Simulation summary

TaSi₅C₆ (space group P3m1, #156) by GFN1-xTB (tight binding) => density of electronic states g(E) within roughly 0.4 eV on either side of the Fermi level 0.242 states/eV per atom
beta-germanium(IV) nitride, starting from the P63 structure by DFT (PBEsol) => wavenumber of the lowest-lying optical phonon at the Brillouin zone centre (negative if imaginary) 104.9 cm⁻¹, average high-frequency dielectric constant 5.182
SiGe (space group Cm, #8) by PBEsol0 => calculated E_gap 1.6 eV; vs lab value: Si0.5Ge0.5 (alloy, amorphous): optical gap 1.45 eV (film, hydrogenated a-Si,Ge:H, about 50 at.% Ge, glow discharge, Tauc plot)
AlGa₃InAs₅ (space group Imm2, #44), Imm2 ordered phase, 40% dissimilar pairs by GFN1-xTB (tight binding) => atomic volume 24 Å3/atom
SiGe₃ (space group P6₃mc, #186) by PBE0 => calculated direct gap E_g,dir 1.390 eV
Ti2CO (space group R-3m) by MACE-MPA-0 (machine-learned potential) => shear modulus (VRH average) 117.7 GPa, VRH-averaged elastic modulus E 298.1 GPa, elastic stiffness coefficient c11 391.2 GPa, elastic stiffness coefficient c12 128.8 GPa, elastic stiffness coefficient c13 124.2 GPa, elastic stiffness coefficient c33 377.7 GPa
AgLi₂Cl₃ (space group Immm, #71), +1.6% equibiaxial strain in (100) by HSE06 hybrid DFT => calculated direct gap E_g,dir 5.170 eV
MoWP₂Br₂ (space group P6̄m2, #187) by rev-vdW-DF2 => atomic volume 19 Å3/atom
argutite (germania) by HSE06@PBE => calculated E_gap 3.4 eV; vs lab value: band gap 4.68 eV (rutile, 10 K, optical absorption)
tungsten trisulphide (WS₃) (space group P6/mmm, #191) by DFT (PBEsol) => mass density 4.263 g/cm^3, mean distance to the closest neighbouring atom 2.323 angstrom, a-axis lattice constant 9.028 angstrom, unit-cell edge length c 4.636 angstrom, average S-site bond length (2 nearest neighbors) 2.325 angstrom
B₅P₃As₂ (space group R3m, #160), +1% equibiaxial strain in (0001) by SCAN => atomic volume 13 Å3/atom
SrPbGe₂O₆ (space group P4/mmm, #123), lattice parameters set to BaSrGe₂O₆ values by WC (remark: doubtful) => density of electronic states g(E) within roughly 0.2 eV on either side of the Fermi level 0.048 states/eV per atom